Ag2ZnSe4 in I4_1/a was studied in HSE12, where its volume equals 22 Å³/atom. Ir2PtCuAl2 in C2 was studied in SOGGA11, where its volume equals 14 Å³/atom. Mg4HgZnO6 in C2/m was studied in SevenNet-0+D3(BJ) (machine-learned potential), where its volume equals 10 Å³/atom. Bi2O2S in Pnnm (under 4 GPa) was studied in PET-OMAD-S+D3(BJ) (machine-learned potential), where its volume equals 16 Å³/atom. Measurements on KNbO3 (P4mm) find a volume of 12.98 Å³/atom (diffraction). rhombohedral KNbO3 in R3m was studied in HSE06, where its volume equals 13 Å³/atom. Within r2SCAN+rVV10, Ta2Co3Cu in R-3m is found to have a volume of 12 Å³/atom. Au3Sn6BiSb2 in C2/m was studied in PET-OMat-S (machine-learned potential), where its volume equals 27 Å³/atom. Within r2SCAN+rVV10, Fe2Pt3Mn in C2/m (remark: not the ground state) is found to have a volume of 14 Å³/atom.